DFT results

Compound, Space group, Case, Method, Remark, Result, experiment
(010) Cs2K2OsO4 surface, C2/m, d_slab = 12.8 Å, PBEsol, -, maximum local spin moment 0.903 μ_B, -
BaZn2Ge2O7, Cmcm, -, PBEsol, -, volume per atom 15 Å³ per atom, -
AgIn3As2S2, P-4m2, -, r²SCAN, -, a-axis lattice constant 4.224 Å; c-axis length 11.89 Å, -
Ca2RhPdN, P4/mmm, -, HISS, -, density of electronic states g(E) within roughly 0.4 eV on either side of the Fermi level 0.321 states/eV per atom, -
D022 TiAl3, I4/mmm, "Sn substituting for Ti, 1 in 9", r²SCAN, -, a-axis lattice constant 3.881 Å; c-axis length 8.485 Å; mean dopant–neighbour distance over the 12 closest atoms 2.926 Å; change in cell volume per atom 2.066 %, -
Cd2P2O7 (cadmium pyrophosphate), P-1, "neutral interstitial Li (Li_i), supercell size: 44 atoms, reference: pure elements", LDA, doubtful: it includes the strain energy of another functional's geometry, energy of formation -1.0 eV, -
tetragonal antiperovskite Li2HOCl, -, "nanosheet, 1 monolayer", rVV10, doubtful, valence band maximum below the vacuum level 8.6 eV, -
PdAl2, Fm-3m, "Ag atom occupying a Pd lattice site (Ag_Pd), 1/8 substitution", PBEsol, -, ΔE_sub 1.7 eV, -
L12 AuCu3, -, "Sb atom occupying a Cu lattice site (Sb_Cu), 1/24 substitution", GAM, -, density of electronic states g(E) within roughly 0.4 eV on either side of the Fermi level 0.294 states/eV per atom, -
LaIrSiN, P4/nmm, "Sb atom occupying a Si lattice site (Sb_Si), 1/8 substitution", r²SCAN, -, a-axis lattice constant 4.038 Å; c-axis length 8.327 Å; average nearest-neighbor distance at the doped site 2.004 Å; change in cell volume per atom 2.380 %, -
HfNb2C2, C2/m, "Na atom occupying a Hf lattice site (Na_Hf), 1/7 substitution", r²SCAN, -, a-axis lattice constant 5.447 Å; lattice parameter b 9.837 Å; c-axis length 3.241 Å; mean dopant–neighbour distance over the 4 closest atoms 2.372 Å; change in cell volume per atom 0.355 %, -
Fe3SnGe, -, "(10-11)-oriented film, roughly 8 angstroms thick, using the ordered phase's crystallographic axes", BLYP, -, electron work function 4.0 eV, -
CeIr2B2C, I4/mmm, -, r²SCAN, -, a-axis lattice constant 3.852 Å; c-axis length 10.30 Å; volumetric mass density 12.13 g/cc; mean NN distance 1.945 Å; average distance from Ir to its 4 nearest neighbors 2.198 Å, "a = 3.849, c = 10.357 Å"
(100) ZrMoGe surface, Pnma, d_slab = 7.0 Å, PET-OMat-S (machine-learned potential), -, E_surf 2.4 J m-2, -
NbNi8, -, "(100) film, about 11 Å thick ({110} on the underlying cubic axes)", HSE06, doubtful, electron work function 4.4 eV, -
InP, P42/mnm, "(001) surface, 6.2 Å film", HSE06, -, mean NN distance 2.531 Å; vertical distance between the film's topmost and bottommost nuclei 4.553 Å; shortest interatomic contact 2.523 Å, -
(10-10) Mg3Y3PdCu2 surface, P-62m, d_slab = 6.4 Å, PBEsol, -, electron work function 3.1 eV, -
tetradymite-type Bi2Te2Se, R-3m, "Re atom occupying a Bi lattice site (Re_Bi), 1/14 substitution", r2SCAN+rVV10, doubtful, ΔE_sub 2.4 eV, -
PtCo7Si3Ge, Pm, "neutral Si vacancy (V_Si) (site 2 of 3), 24 atoms per supercell", HSE06, -, density of electronic states g(E) within roughly 0.4 eV on either side of the Fermi level 0.195 states/eV per atom; spin polarization ratio near the Fermi energy 14.64 %; net magnetic moment of the simulation cell (spin only) 19.92 μ_B; maximum local spin moment 1.873 μ_B, -
AgCu3Ni2Sn2, R-3m, -, PBEsol, -, K_0 144 GPa, -
(110) MgGa2 surface, I4/mmm, d_slab = 10.7 Å, PBEsol+D3(BJ), -, density of electronic states g(E) within roughly 0.2 eV on either side of the Fermi level 0.436 states/eV per atom, -
BaCaZnN2, I4mm, -, AM05, doubtful, m_e* 0.68 m_0, -
Ca3Ir2Ga, R-3c, "Si atom occupying a Ga lattice site (Si_Ga), 1/4 substitution", HSE06, -, density of electronic states g(E) within roughly 0.4 eV on either side of the Fermi level 0.435 states/eV per atom, -
Sc4As2SeS, P2/m, -, HSE06, -, density of electronic states g(E) within roughly 0.4 eV on either side of the Fermi level 0.323 states/eV per atom, -